DFT results

formula, symmetry, case, method, remark, calculated band gap [eV], observed
AlB2-type HfB₂, -, -, MS2, -, 0.00, "band gap = 0 eV (a metal, no gap)"
SnPt₃S₂Se₆, -, "sheet, +0.8% uniaxial strain along a shortest lattice vector", PBE, -, 0.97, -
tetragonal InSb, No. 123, on the lattice of BiSb, PBE, -, 0.00, "unstrained InSb (zincblende, F-43m): band gap = 0.18 eV (298 K)"
orthorhombic In₂O₃, No. 62, -, HSE06@PBE, -, 0.58, In2O3 (Ia-3): band gap = 2.61 eV
rhombohedral RuNi, No. 166, +0.8% biaxial strain in the (0001) plane, PW91, -, 0.00, -
monoclinic AlBN₂, No. 6, +1.2% biaxial strain in the (001) plane, LDA, -, 1.61, -
monoclinic CaScGa₈, No. 12, +1.5% shear strain between [001] and [010], PBEsol, -, 0.00, -
cubic LaFe₄P₁₂, No. 204, -1% biaxial strain in the (001) plane, vdW-DF2, -, 0.00, "unstrained LaFe4P12 (Im-3): band gap = 0 eV (a metal, no gap)"
tetragonal Ba₂SnTiO₆, No. 123, +3% uniaxial strain along [100], GW (G₀W₀@PBE), -, 2.78, -
monoclinic ordered Ta₀.₂₅Nb₀.₇₅N, No. 6, -, r2SCAN, -, 0.00, -
tetragonal Hf₃GeO₈, No. 115, on the lattice of Hf3SnO8, PBEsol, -, 0.93, -
cubic Cr₃Si, No. 225, +1% biaxial strain in the (110) plane, revPBE, doubtful, 0.00, "unstrained Cr3Si (A15, Pm-3n): band gap = 0 eV (metallic, no gap)"